DFT results

Task: estimate the r²SCAN result for Ge3As2Te3 (space group No. 160).
Answer: formation enthalpy 0.01 eV per atom

Q: What does r²SCAN give for ErMgIn (space group No. 189)?
A: The formation enthalpy is -0.49 eV per atom.

Experimentally, ThOS (P4/nmm) has a band gap of 2.22 eV (single crystal, single-crystal optical absorption).
Task: estimate the r2SCAN's bands with HSE06's correction to the gap (with spin-orbit coupling) result for ThOS (space group P4/nmm) (temperature: 300, carriers: holes, doping: 19).
Answer: theoretical electronic band gap Eg with SOC included 1.89 eV

Task: estimate the r²SCAN result for AlSiF7 (space group No. 74).
Answer: ρ 2.96 g/cc, energy above the convex hull of competing phases 65 meV atom⁻¹ and cohesive energy 5.13 eV per atom